We ran PBE+D3(BJ) on HfTe2 in No. 164 (+2% equibiaxial strain in (0001)) and found that its unit-cell edge length a is 3.966 angstrom, its lattice parameter c is 6.508 angstrom, its theoretical density is 8.123 g cm⁻³, its mean NN distance is 2.886 angstrom, its shortest Te–X distance (X in the first shell) is 2.886 angstrom and its longest Te–neighbour distance in the first coordination sphere is 2.886 angstrom. When unstrained HfTe2 (octahedral, P-3m1) is measured, a = 3.949, c = 6.651 Å (metal-rich sample).
When ZrPbO3 in No. 99 (+1.5% equibiaxial strain in (001)) is calculated with DFT (PBEsol), the unit-cell edge length a is 4.175 angstrom, the lattice parameter c is 4.193 angstrom, the theoretical density is 7.870 g cm⁻³, the mean NN distance is 2.146 angstrom, the shortest Zr–X distance (X in the first shell) is 1.976 angstrom and the longest Zr–neighbour distance in the first coordination sphere is 2.217 angstrom. As measured, unstrained ZrPbO3 (Pbam) has a density of 8.3 g/cm³.
When SrCaNi4As4 in C2/m (+1% uniaxial strain along [100]) is calculated with DFT (PBEsol), the unit-cell edge length a is 10.87 angstrom, the b-axis lattice constant is 4.073 angstrom, the lattice parameter c is 8.155 angstrom, the theoretical density is 6.595 g cm⁻³, the mean NN distance is 2.498 angstrom and the shortest As–X distance (X in the first shell) is 2.323 angstrom.
We ran PBE+D3(BJ) on tetragonal BiOI (+1.6% equibiaxial strain in (001)) and found that its unit-cell edge length a is 4.065 angstrom, its lattice parameter c is 8.952 angstrom, its theoretical density is 7.899 g cm⁻³, its mean NN distance is 2.708 angstrom, its shortest I–X distance (X in the first shell) is 3.389 angstrom and its longest I–neighbour distance in the first coordination sphere is 4.224 angstrom. In experiments on unstrained BiOI (tetragonal, P4/nmm), the density is 7.922 g/cm³ (298 K). In experiments on unstrained BiOI (tetragonal, P4/nmm), a = 3.984, c = 9.128 Å.
When Sn3SSeTe in No. 5 is calculated with DFT (PBE), the unit-cell edge length a is 7.501 angstrom, the b-axis lattice constant is 13.10 angstrom, the lattice parameter c is 4.295 angstrom, the theoretical density is 5.708 g cm⁻³ and the mean NN distance is 2.931 angstrom.
When ordered Sn0.75Si0.25O2 in No. 47 is calculated with DFT (PBE), the unit-cell edge length a is 3.117 angstrom, the b-axis lattice constant is 6.584 angstrom, the lattice parameter c is 6.704 angstrom, the theoretical density is 6.183 g cm⁻³ and the mean NN distance is 1.968 angstrom.
When Nb2CrCN2 in No. 71 (+1.2% equibiaxial strain in (001)) is calculated with DFT (PBEsol), the unit-cell edge length a is 3.101 angstrom, the b-axis lattice constant is 4.334 angstrom, the lattice parameter c is 9.108 angstrom, the theoretical density is 7.539 g cm⁻³, the mean NN distance is 2.121 angstrom and the shortest N–X distance (X in the first shell) is 2.103 angstrom.
When Os2ReYSi2 in No. 65 (4.5 GPa) is calculated with DFT (PBE), the unit-cell edge length a is 5.529 angstrom, the b-axis lattice constant is 9.188 angstrom, the lattice parameter c is 3.823 angstrom, the theoretical density is 12.17 g cm⁻³, the mean NN distance is 2.557 angstrom and the shortest Os–X distance (X in the first shell) is 2.463 angstrom.
We ran rev-vdW-DF2 on SnTe in Cmcm (-0.5% uniaxial strain along [100]) and found that its unit-cell edge length a is 4.487 angstrom, its b-axis lattice constant is 12.38 angstrom, its lattice parameter c is 4.580 angstrom, its theoretical density is 6.431 g cm⁻³, its mean NN distance is 2.946 angstrom and its shortest Te–X distance (X in the first shell) is 2.946 angstrom. Experiment gives unstrained SnTe (Fm-3m) a density of 6.445 g/cm³ (single crystal, 300 K).
We ran DFT (PBE) on B2 RuAl in Pm-3m and found that its unit-cell edge length a is 3.003 angstrom, its theoretical density is 7.852 g cm⁻³ and its mean NN distance is 2.601 angstrom. Experiment gives it a = 2.992 Å (diffraction) and a density of 7.95 g/cm³ (B2).
When AlAgTe2 in No. 115 (1 GPa) is calculated with DFT (PBE), the unit-cell edge length a is 4.335 angstrom, the lattice parameter c is 6.545 angstrom, the theoretical density is 5.266 g cm⁻³, the mean NN distance is 2.690 angstrom and the mean bond length between the Al site and its 4 nearest neighbours is 2.664 angstrom.
When Ni2PdHfGe2 in No. 99 is calculated with DFT (PBEsol), the unit-cell edge length a is 3.727 angstrom, the lattice parameter c is 6.210 angstrom, the theoretical density is 10.54 g cm⁻³, the mean NN distance is 2.448 angstrom, the shortest Pd–X distance (X in the first shell) is 2.539 angstrom and the longest Pd–neighbour distance in the first coordination sphere is 2.876 angstrom.